Simulation summary

cubic double perovskite barium iron molybdenum oxide (4 GPa) was studied in HSE06, where its maximum atom-resolved spin moment equals 3.914 μ_B. In the lab, Ba2FeMoO6 (Fm-3m) at ambient pressure shows an ordered moment of 4.1 μB (for Fe, 10 K, neutron powder diffraction).
Ca2Fe2SiO7 (P21) was studied in PBE+U, where its maximum atom-resolved spin moment equals 4.210 μ_B.
Within LDA, NaSc2FeO6 (R-3) (lattice fixed to that of NaLa2FeO6) is found to have a maximum atom-resolved spin moment of 2.289 μ_B.
Within LDA, MnCdTe2 (R3m) (remark: not the ground state) is found to have a maximum atom-resolved spin moment of 4.707 μ_B.
CsVSe2O6 (Cc) was studied in r2SCAN, where its maximum atom-resolved spin moment equals 1.850 μ_B.
Ni2HfSnO6 (R3) was studied in LDA+U, where its maximum atom-resolved spin moment equals 1.780 μ_B.
Within PBEsol, NaFeF3 (Cmcm) (spins alternating (001) planes) is found to have a maximum atom-resolved spin moment of 3.379 μ_B and a ΔE relative to the FM-initialized calculation of -19.54 meV per Fe atom. In experiments on NaFeF3 (Pnma), the ordered moment is 4.25 μB (for Fe, at 2 K, by neutron diffraction, on a powder).
Mg4GdZn8 (C2/m) was studied in PBE+U, where its maximum atom-resolved spin moment equals 6.980 μ_B.